Calculated properties

We ran HSE06 on LiBiO3 (R3c) and found that its calculated bandgap is 1.78 eV. When LiBiO3 (Pccn) is measured, the optical gap is 1.8 eV (diffuse reflectance).

When Mn6In2N (No. 123) is calculated with PBEsol, the mean density of states in a window of roughly ±0.2 eV centred on EF is 0.989 states/eV per atom, the near-EF spin polarization is -17.01 % and the largest single-site spin moment (m_max) is 2.052 μB.

When CaTiCl5 (No. 15) is calculated with HSE06, the largest single-site spin moment (m_max) is 0.870 μB.

We ran r2SCAN on Bi2O3 (P-421c) (-0.5% biaxial strain in the (001) plane) and found that its average electron effective mass is 0.33 m0.

When MnOs6Al5 (No. 65) is calculated with MACE-MPA-0 (machine-learned potential), the minimum optical phonon frequency ω_min at the Γ point (imaginary modes negative) is 80.47 1/cm.

When BaPdLiGa (R3m) is calculated with r2SCAN, the K0 is 42 GPa.

We ran HSE06 on CoIr3 (No. 139) and found that its magnetic moment is 0.68 μB/atom.

When NpSn3 (No. 221) (+4.5% biaxial strain in the (001) plane) is calculated with HSE06, the calculated bandgap is 0.00 eV. Measurements on unstrained NpSn3 (Pm-3m) find a band gap of 0 eV (a metal, no gap).

When Bi2GeN (No. 194) is calculated with OFR2, the formation energy is 0.60 eV/atom.

We ran PBEsol on Nb3Sn2 (No. 127) and found that its average volume per atom is 19.4 Å3/atom.

We ran LDA on LiCuSe (No. 194) and found that its directionally averaged hole effective mass (harmonic mean) is 0.170 m0.

When C6H4Br2O2Se (No. 7) (at 2 GPa) is calculated with HSE06+D3(BJ), the average electron effective mass is 1.04 m0.

When lanthanum (No. 139) is calculated with WC, the average volume per atom is 34.6 Å3/atom. In experiments on La (Fm-3m), the volume is 37.13 Å³/atom (diffraction).

We ran WC on ScBiO4 (No. 65) (+1% biaxial strain in the (010) plane) and found that its median photon energy of the optical transitions is 5.729 eV.

When MgCdBe2Te4 (No. 156) is calculated with r²SCAN+D3(BJ), the average volume per atom is 27.7 Å3/atom.

When Rb2Sc2Bi2Te (I4/mmm) is calculated with optPBE-vdW, the average volume per atom is 39.1 Å3/atom.

We ran OFR2 on NbMoTe4 (No. 38) (+0.8% uniaxial strain along [100]) and found that its mean density of states in a window of roughly ±0.2 eV centred on EF is 0.575 states/eV per atom.

We ran r2SCAN on TaAu5 (No. 189) and found that its lattice parameter a is 4.965 Å, its c-axis length is 4.879 Å, its density is 18.58 g/cm3 and its average distance from each atom to its closest neighbor is 2.809 Å.

We ran r2SCAN on BaRa2Al3Si3H3 (No. 146) and found that its calculated direct gap Eg,dir is 1.385 eV.

When Cd2HgO3 (No. 44) is calculated with MACE-MPA-0 (machine-learned potential), the K0 is 87 GPa.

We ran r²SCAN+D3(BJ) on C18H16N4O2 (No. 2) (at 6 GPa) and found that its average volume per atom is 7.2 Å3/atom. Experiment gives C18H16N4O2 (P-1) at ambient pressure a volume of 9.43 Å³/atom (293 K, diffraction).

We ran rev-vdW-DF2 on Hf3SSe3Te2 (Cm) and found that its formation energy is -1.23 eV/atom.

When Al3GaGe4Se4 (No. 12) is calculated with LDA, the average volume per atom is 23.4 Å3/atom.

When Hf2SnO (Fdd2) (at 4 GPa) is calculated with HSE06, the average volume per atom is 17.7 Å3/atom.

We ran MACE-MPA-0 (machine-learned potential) on Mn2GaS4 (No. 227) (remark: not the ground state) and found that its VRH shear modulus G is 28.13 GPa, its Hill-averaged Young's modulus is 73.63 GPa, its second-order elastic constant C11 is 90.72 GPa, its second-order elastic constant C12 is 51.01 GPa, its second-order elastic constant C44 is 35.52 GPa and its Voigt-Reuss-Hill Poisson ratio ν_VRH is 0.309.

We ran DD-r²SCANH on RbTlF2 (No. 38) and found that its calculated direct gap Eg,dir is 5.976 eV.

When cubic cesium lead chloride is calculated with LDA, the calculated bandgap is 1.88 eV.

We ran SevenNet-0 (machine-learned potential) on PuGa (No. 139) (remark: doubtful) and found that its average volume per atom is 22.7 Å3/atom.

We ran PBEsol on Pd2In (No. 12) (remark: without LO-TO splitting) and found that its highest phonon wavenumber at q = 0 (without LO–TO splitting) is 202 1/cm.

When SrRh2O6 (No. 162) is calculated with r²SCAN-L (remark: doubtful), the average volume per atom is 13.8 Å3/atom.

We ran PBEsol on La6Al2NO (No. 225) (-2% biaxial strain in the (110) plane) (remark: doubtful) and found that its mean density of states in a window of roughly ±0.2 eV centred on EF is 0.455 states/eV per atom.

When ScLiAlSn (No. 47) is calculated with r2SCAN, the vt (polycrystal) is 3.536 km s⁻¹ and the elastic Debye temperature θD is 434.1 K.